With OFR2, we obtain for ordered TiWGe0.5Si0.5 in P4mm, No. 99 a density of states within about 0.2 eV of the Fermi energy of 0.674 states/eV per atom. Calculations on Nb2Al3 in P4/m, No. 83 with r2SCAN-L yield a density of states within about 0.2 eV of the Fermi energy of 0.485 states/eV per atom. With r2SCAN meta-GGA, we obtain for K2CaCdBiSb in I212121 a mean atomic volume of 35.6 A^3/atom. With HSE06 hybrid DFT, we obtain for GaSb in P63mc, No. 186 (on the lattice of InSb) a theoretical bandgap energy of 0.00 eV. Experiment gives unstrained GaSb (zincblende, F-43m) a band gap of 0.7 eV (300 K). Calculations on rock-salt BaO in Fm-3m (+1.6% uniaxial strain along [001]) with HSE06+BSE yield a BSE refractive index at 589 nm of 2.154. When unstrained BaO (Fm-3m) is measured, the refractive index is 1.98 (at 589.3 nm, 293 K). Calculations on MgHg2Se3 in Cmc21 with optB86b-vdW (remark: doubtful: it includes the strain energy of another functional's geometry) yield a ΔE_f of -0.49 eV/atom. Calculations on PtSi2 in Fm-3m with DFT-LDA yield a density of states within about 0.2 eV of the Fermi energy of 0.300 states/eV per atom and an average v_F of 6.523 10⁵ m/s. Calculations on Ga2BAs3 in I-4m2, No. 119 (+3% biaxial strain in the (001) plane) with PET-MAD-S 1.6+D3(BJ) (machine-learned potential) yield a mean atomic volume of 19.9 A^3/atom. With r2SCAN+SOC, we obtain for YTaAl in P4/nmm a mean atomic volume of 22.6 A^3/atom. Calculations on SrCa2AuN in P4/mmm, No. 123 with PET-OMAD-S (machine-learned potential) yield an elastic stiffness c44 of 20.95 GPa, an isotropic Poisson ratio (VRH) of 0.267, an aggregate compressional wave velocity V_P of 4.072 km/s, a polycrystalline transverse sound velocity of 2.298 km/s and a Θ_D (elastic) of 266.6 K. Calculations on TaNb3B4 in Cm with GGA-PBEsol yield a bulk modulus K of 284 GPa. With GGA-PBEsol, we obtain for YZnIn2 in P4/mmm a density of states within about 0.2 eV of the Fermi energy of 0.306 states/eV per atom, an average v_F of 8.586 10⁵ m/s, an isotropic shear modulus μ (Hill approximation) of 45.45 GPa, a polycrystalline Young's modulus (Hill) of 111.8 GPa, an elastic stiffness c11 of 119.6 GPa and an elastic stiffness c12 of 42.18 GPa. With DFT-LDA, we obtain for Sr2AuAs in R3m, No. 160 a lowest q = 0 optical phonon frequency ν_opt (minus sign if imaginary) of 64.97 cm-1. With r2SCAN meta-GGA, we obtain for BeZnSi2As4 in I-42m a ρ_calc of 4.448 g/cm3, a mean nearest-neighbour distance of 2.298 Å, a lattice parameter a of 5.422 Å, a c-axis length of 10.93 Å and a ⟨d⟩ from the Si site to its 4 NNs of 2.384 Å. Calculations on ordered Mg0.5Zn0.5RhN in P4/mmm, No. 123 with WC yield a mean atomic volume of 11.9 A^3/atom. With HSE06 hybrid DFT, we obtain for corundum V2O3 in R-3c, No. 167 (-1% biaxial strain in the (10-10) plane) a magnetic moment per atom of 0.80 Bohr magnetons per atom.